Simulation summary

crystal  space group  lab value  functional  r2SCAN electronic dielectric constant
ordered Mg0.5Cd0.5S  I-42d, No. 122  -  r²SCAN  4.50
Ba4ZrO6  R-3c, No. 167  -  r²SCAN  4.06
HgCd2O3  C2/m, No. 12  -  r²SCAN  5.69
monoclinic bismuth scandium oxide  -  -  r²SCAN  5.27
AgCu2TaSe4  P-42m  -  r²SCAN  6.00
BiAuO2  C2/c, No. 15  -  r²SCAN  6.44
BaZn2O3  Immm, No. 71  -  r²SCAN  4.37
BSe (boron monoselenide)  R-3m, No. 166  -  r²SCAN  6.78
Ba2La3Ti3NbO15  P3c1, No. 158  -  r²SCAN  5.02
Ca7SnTa12O38  R3  -  r²SCAN  4.22
geikielite (magnesium titanium trioxide)  R-3, No. 148  -  r²SCAN  4.39
defect chalcopyrite zinc indium selenide  -  ZnIn2Se4 (I-4): electronic permittivity 6.84 (film, nanostructure, transmittance and reflectance)  r²SCAN  6.87
SrGa2O4 (strontium gallate)  P21/c, No. 14  -  r²SCAN  3.17
Rb6AlSb3  P21/m, No. 11  -  r²SCAN  6.10
CaIn2P2  P63/mmc, No. 194  -  r²SCAN  10.08
Sr5Mo2N7  P-1, No. 2  -  r²SCAN  5.38
InAlSe3  P61, No. 169  -  r²SCAN  5.99
CdAlAsSe  R3m, No. 160  -  r²SCAN  7.42
ZrSi2O6  C2/c, No. 15  -  r²SCAN  2.99
Cu2GaAlS4  I-4, No. 82  -  r²SCAN  6.54
AuI  P42/ncm  -  r²SCAN  6.58
K2SiTe5  I4/mcm, No. 140  -  r²SCAN  15.86
Sr3Sc4O9  R3, No. 146  -  r²SCAN  4.01
weberite strontium pyroantimonate  -  -  r²SCAN  3.70